DFT results

Within r²SCAN+rVV10, Cs2HgOBr2 [C2/m] is found to have a net moment of 0.00 μB/atom.
Ba2Fe5O10 [P1] was studied in r²SCAN+U, where its net moment equals 0.24 μB/atom.
hexagonal AuBi2I [P63/mmc, No. 194] was studied in DFT-r2SCAN, where its net moment equals 0.00 μB/atom.
Within DFT-r2SCAN, Mn2FeCo2 [I4/mmm] is found to have a net moment of 0.00 μB/atom.
AlB2-type holmium diboride was studied in DFT-PBE (remark: 4f moments left out), where its net moment equals 0.00 μB/atom. When it is measured, the net moment is 3 μB/atom (in a field of 5 T, at 2 K, by magnetisation, on a single crystal).
Within DFT-PBE, monoclinic BaCuB2O5 [C2, No. 5] is found to have a net moment of 0.00 μB/atom.
Within r²SCAN+rVV10, orthorhombic RaS·8H2O [Amm2, No. 38] is found to have a net moment of 0.00 μB/atom.
Within r²SCAN+U, tetragonal K2CoSnO4 [I-4, No. 82] is found to have a net moment of 0.38 μB/atom.
Within r²SCAN+rVV10, trigonal EuH2S2 [P-3m1, No. 164] is found to have a net moment of 1.40 μB/atom.
Within r²SCAN+rVV10, monoclinic RuPS [P21/c, No. 14] is found to have a net moment of 0.00 μB/atom.
monoclinic TlMnF4 [C2/c, No. 15] was studied in r²SCAN+U (remark: the magnetic order is undecided), where its net moment equals 0.67 μB/atom.
Within r²SCAN+rVV10, MnPtO3 [Pnma] is found to have a net moment of 0.00 μB/atom.
WNBr3 [Cmc21] was studied in r²SCAN+rVV10, where its net moment equals 0.00 μB/atom.
Within DFT-PBE, orthorhombic YCrB4 [Cmmm, No. 65] is found to have a net moment of 0.00 μB/atom.
cubic Na2SrSn [F-43m, No. 216] was studied in DFT-r2SCAN, where its net moment equals 0.00 μB/atom.
Within r²SCAN+rVV10, tetragonal InGa4BiSb4 [I-4, No. 82] is found to have a net moment of 0.00 μB/atom.
monoclinic NiCoMnSe3 [Cc, No. 9] was studied in DFT-r2SCAN, where its net moment equals 0.00 μB/atom.
Within r²SCAN+rVV10, orthorhombic Ta7WBTe [Cmcm, No. 63] is found to have a net moment of 0.00 μB/atom.
MnGeAs2 [I-42d] was studied in DFT-r2SCAN, where its net moment equals 0.00 μB/atom.
Within DFT-r2SCAN, monoclinic La2ScTiO6 [P21/c, No. 14] is found to have a net moment of 0.10 μB/atom.
monoclinic TiVSe4 [P2/m, No. 10] was studied in DFT-r2SCAN (remark: the magnetic order is undecided), where its net moment equals 0.20 μB/atom.
trigonal Ba2SiO4 (barium orthosilicate) [P-3m1, No. 164] was studied in DFT-r2SCAN, where its net moment equals 0.00 μB/atom.
Mn4Sc3N8 [R-3m] was studied in DFT-r2SCAN, where its net moment equals 0.73 μB/atom.
Within DFT-PBE, FeOF [Pmn21] is found to have a net moment of 0.00 μB/atom.
Within DFT-PBE, tetragonal Cs4AgBi [I41/amd, No. 141] is found to have a net moment of 0.00 μB/atom.
Within r²SCAN+rVV10, monoclinic YScH4Cl2 [Pm, No. 6] is found to have a net moment of 0.00 μB/atom.
Within DFT-r2SCAN, hexagonal GdRhIn [P-62m, No. 189] is found to have a net moment of 0.00 μB/atom.
Within DFT-r2SCAN, FeTiSiO5 [Cc] is found to have a net moment of 0.00 μB/atom.
trigonal LaYCu2Ge2 [P-3m1, No. 164] was studied in DFT-r2SCAN, where its net moment equals 0.00 μB/atom.
Within DFT-PBE, monoclinic Cs2BaEuCl6 [P21/c, No. 14] is found to have a net moment of 0.70 μB/atom.
hexagonal Ti3B5C [P-62m, No. 189] was studied in DFT-r2SCAN, where its net moment equals 0.00 μB/atom.
Within DFT-r2SCAN, orthorhombic BeAl2S4 [Pmn21, No. 31] is found to have a net moment of 0.00 μB/atom.